Crystal; Space group; System; Functional; Volume [Å³ per atom]; measured
monoclinic MgHg3SeSTe2; #8; -; MACE-MPA-0 (machine-learned potential); 32; -
orthorhombic niobium oxytribromide; #39; -; rev-vdW-DF2; 32; -
LaNi2Ge; Cmcm; -0.8% biaxial strain in the (001) plane; DFT (PBEsol); 17; -
TiWRu3Co3; P-4m2; -1% biaxial strain in the (100) plane; DFT (PBEsol); 12; -
Cu4As6N12O; I-43m; -; PET-OMat-S (machine-learned potential); 13; -
tetragonal Li2WS4; #121; -; optPBE-vdW; 25; -
tetragonal CaAgTeF; #129; [001] axis strained uniaxially by +0.5%; PET-MAD-S 1.6 (machine-learned potential); 21; -
rhombohedral Mg3RhO6; #148; -; PET-OMat-S (machine-learned potential); 11; -
triclinic C3Se8; #2; pressurized to 0.5 GPa; MACE-MPA-0+D3(BJ) (machine-learned potential); 23; -
NbRhCu4; F-43m; -; r2SCAN-L; 13; -
monoclinic B6As5Sb; #8; -; hybrid DFT (HSE06); 14; -
tetragonal YbPd2Pt; #123; -; SevenNet-0 (machine-learned potential); 17; -
tetragonal silicon ditelluride; #140; -; HSE06+D3; 39; -
Zn2CdHg2Se2Te3; P1; Cm order with 46% unlike pairs; DFT (PBEsol); 29; -
trigonal Mg3Pd4Hg2; #164; -; DFT (r2SCAN); 17; -
hexagonal calcium nitride; #194; -; PET-OMAD-S (machine-learned potential); 19; -
hexagonal Mo2VN; #194; -; DFT (PBEsol); 13; -
rhombohedral Au2AsSe; #166; -; hybrid DFT (HSE06); 20; -
orthorhombic CdHg2ZnS4; #42; -; hybrid DFT (HSE06); 24; -
Cu3SbSe4; I-42m; -1.5% biaxial strain in the (110) plane; PET-OMAD-S (machine-learned potential); 22; unstrained Cu3SbSe4 (I-42m): volume = 22.59 Å³/atom (diffraction)
orthorhombic AgS2TaO7; #63; (100)-plane biaxial strain: -0.8%; r2SCAN+D3(BJ); 13; -
trigonal Mo2VSe2Te4; #156; (0001)-plane biaxial strain: -1%; r2SCAN+rVV10; 24; -
monoclinic Mo5Pt3Ni2; #8; pressurized to 10 GPa; DFT (r2SCAN); 14; -
monoclinic In4PbGe3Te4; #6; (001)-plane biaxial strain: +1.5%; r2SCAN+D3(BJ); 33; -
orthorhombic Pb3Si6C; #44; -; DFT (PBEsol); 23; -
InGaCl6; C2; -; DFT-LDA; 23; -
monoclinic Ti2NbWC3; #8; (001)-plane biaxial strain: +2.4%; DFT (PBEsol); 12; -
monoclinic Ti3Si5Ge; #5; -; CHGNet 0.3.0 (machine-learned potential); 15; -
tetragonal Zr4GaSi; #97; pressurized to 3 GPa; hybrid DFT (HSE06); 19; -
tetragonal Rh2Co3; #139; -; OFR2; 12; -
orthorhombic B3AlN3As; #25; -; PET-OMat-S (machine-learned potential); 10; -
triclinic Hf3Au3Zn3Al2Ga; #2; -; DFT (PBEsol); 17; -